First-principles data

Nb2Al3Pt3 [Pmmm], 1 + 1 superlattice; DFT-HSE06; average volume per atom 15.5 A^3/atom
Hf4AgHgN2 [P-6m2], 1 + 1 superlattice; OFR2; average volume per atom 16.0 A^3/atom
MnCoSi [Pnma]; PET-OMat-S (machine-learned potential); average volume per atom 11.9 A^3/atom; vs experiment: volume = 12.27 Å³/atom (diffraction)
PtNi$_{3}$ [P6$_{3}$/mmc]; EAM (force field); average volume per atom 11.4 A^3/atom
Cu$_{2}$AlB$_{2}$ [Cmmm]; DFT-r2SCAN; average volume per atom 10.5 A^3/atom
Ag$_{2}$ScAlO$_{4}$ [P2/m], 3 + 3 superlattice; HISS; average volume per atom 12.3 A^3/atom
Zr8MnNi [C2/m], 1 + 1 superlattice; BEEF-vdW; average volume per atom 20.5 A^3/atom
HgIn$_{2}$S$_{4}$ [I$\bar{4}$]; DFT-PBEsol; average volume per atom 25.3 A^3/atom; vs experiment: HgIn2S4 (Fd-3m): volume = 22.57 Å³/atom (diffraction)